DFT results

Calculations on a substitutional Ge impurity at the Ga site (Ge_Ga) (site 1 of 2) in ordered Al0.5In0.5GaO3 in R3 (sublattice concentration 1/8) with DFT-r2SCAN yield a lattice constant a of 5.085 Å, a lattice constant c of 13.66 Å, a mean distance from the doped site to its 6 nearest neighbours of 1.993 Å and a change in volume per atom of 1.166 %.
With PBE+D3(BJ), we obtain for a substitutional Sb impurity at the S site (Sb_S) in orthorhombic silicon disulfide in Ibam (sublattice concentration 1/24) a lattice constant a of 5.332 Å, a lattice constant b of 9.766 Å, a lattice constant c of 5.554 Å, a mean distance from the doped site to its 2 nearest neighbours of 2.566 Å and a change in volume per atom of 1.806 %.
With rVV10, we obtain for PdPtSe4 in P2/m a lattice constant a of 5.041 Å, a lattice constant b of 3.829 Å and a lattice constant c of 6.648 Å.
In experiments on PdZn (P4/mmm), a = 2.899, c = 3.346 Å (diffraction). With DFT-PBE, we obtain for L10 PdZn in P4/mmm a lattice constant a of 2.912 Å and a lattice constant c of 3.409 Å.
With DFT-PBE, we obtain for Li5P3Ti in P-1 a lattice constant a of 5.874 Å, a lattice constant b of 7.156 Å and a lattice constant c of 8.228 Å.
In the lab, BP (F-43m) shows a = 4.538 Å (sphalerite, 298 K, low-temperature form). With DFT-PBE, we obtain for zinc blende boron phosphide in F-43m a lattice constant a of 4.546 Å.
Calculations on a substitutional F impurity at the O site (F_O) (site 8 of 8) in HfO8SiTi2 in Pm (12.5% F-doped) with DFT-PBEsol yield a lattice constant a of 4.715 Å, a lattice constant b of 3.013 Å, a lattice constant c of 9.334 Å, a mean distance from the doped site to its 3 nearest neighbours of 2.498 Å and a change in volume per atom of 6.990 %.
Calculations on ordered Al0.5In0.5N in R3m with DFT-PBEsol yield a lattice constant a of 3.300 Å, a lattice constant c of 16.39 Å, a density of 5.471 g/cm³, a mean distance to the nearest neighbour of 1.951 Å and a mean distance from Al to its 4 nearest neighbours of 1.953 Å.
Experimentally, Al2O3 (corundum, R-3c) has a density of 3.99 g/cm³ (ruby). Calculations on Al2O3 (alumina) in P3_121 with DFT-PBEsol yield a lattice constant a of 5.069 Å, a lattice constant c of 8.268 Å, a density of 2.761 g/cm³, a mean distance to the nearest neighbour of 1.737 Å and a shortest distance between two atoms of 1.701 Å.
With DFT-PBEsol, we obtain for CMgMn3 in Pm-3m a lattice constant a of 3.843 Å, a density of 5.885 g/cm³, a mean distance to the nearest neighbour of 2.081 Å and a mean distance from Mg to its 12 nearest neighbours of 2.717 Å.
With DFT (LDA), we obtain for Hf3TiO8 in Immm a lattice constant a of 6.247 Å, a lattice constant b of 6.690 Å, a lattice constant c of 6.691 Å, a density of 8.449 g/cm³, a mean distance to the nearest neighbour of 1.995 Å and a shortest distance between two atoms of 1.956 Å.
Calculations on LiSnCl3 (lithium tin trichloride) in R3c with DFT-PBE yield a lattice constant a of 7.010 Å and a lattice constant c of 18.46 Å.
Calculations on a 2D sheet of GaSSeTl with DFT-PBE yield a lattice constant a of 3.893 Å and a height between the outermost atoms of 5.100 Å.
Calculations on a substitutional Si impurity at the P site (Si_P) (site 1 of 2) in SnP2O6 (tin(II) metaphosphate) in R3 (25% Si-doped) with PBE+D3(BJ) yield a lattice constant a of 5.134 Å, a lattice constant c of 16.45 Å, a mean distance from the doped site to its 3 nearest neighbours of 1.608 Å and a change in volume per atom of -1.270 %.
With DFT-PBEsol, we obtain for a 2D sheet of Pt3SSe5 a lattice constant a of 6.358 Å and a height between the outermost atoms of 2.618 Å.
Calculations on Mo on a lattice site (Mo_Nb) in Nb (niobium) in Im-3m (sublattice concentration 1/32) with DFT-PBE yield a lattice constant a of 3.302 Å, a mean distance from the doped site to its 8 nearest neighbours of 2.816 Å and a change in volume per atom of -0.463 %.
With rev-vdW-DF2, we obtain for GeSb2Se2Te2 in R3m a lattice constant a of 4.146 Å and a lattice constant c of 40.16 Å.
With DFT-PBEsol, we obtain for Sn substituting for Al (6-fold site) in ScAl3O6 in P-3m1 (8.33% Sn) a lattice constant a of 3.159 Å, a lattice constant c of 11.58 Å, a mean distance from the doped site to its 6 nearest neighbours of 2.238 Å and a change in volume per atom of 2.852 %.
With DFT-PBEsol, we obtain for ordered FeSe0.5Te0.5 in P-6m2 a lattice constant a of 3.887 Å, a lattice constant c of 4.944 Å, a density of 8.170 g/cm³, a mean distance to the nearest neighbour of 2.464 Å and a shortest distance between two atoms of 2.366 Å.
With rVV10, we obtain for Al substituting for Ge in Sc2Ge2Te5 in P-3m1 (1 in 8) a lattice constant a of 4.222 Å, a lattice constant c of 17.26 Å, a mean distance from the doped site to its 6 nearest neighbours of 2.977 Å and a change in volume per atom of -0.506 %.
When BaPtSi3 (I4mm) is measured, a = 4.401, c = 10.013 Å (BaNiSn3 type). Calculations on BaPtSi3 in I4mm with DFT-PBEsol yield a lattice constant a of 4.384 Å and a lattice constant c of 9.978 Å.
With DFT-PBEsol, we obtain for a substitutional Cd impurity at the Zn site (Cd_Zn) (next to 2 S and 2 Se) in S2SeZn3 in Imm2 (sublattice concentration 1/15) a lattice constant a of 3.872 Å, a lattice constant b of 11.64 Å, a lattice constant c of 5.476 Å, a mean distance from the doped site to its 4 nearest neighbours of 2.538 Å and a change in volume per atom of 1.623 %.
With DFT-PBE, we obtain for a substitutional Zn impurity at the Ga site (Zn_Ga) (site 1 of 2) in AlGa2Sb3 in P3m1 (25% Zn-doped) a lattice constant a of 4.393 Å, a lattice constant c of 10.71 Å, a mean distance from the doped site to its 4 nearest neighbours of 2.664 Å and a change in volume per atom of -0.893 %.
Calculations on MgCdZn4O6 in Cm with DFT-PBEsol yield a lattice constant a of 17.06 Å, a lattice constant b of 3.267 Å and a lattice constant c of 5.687 Å.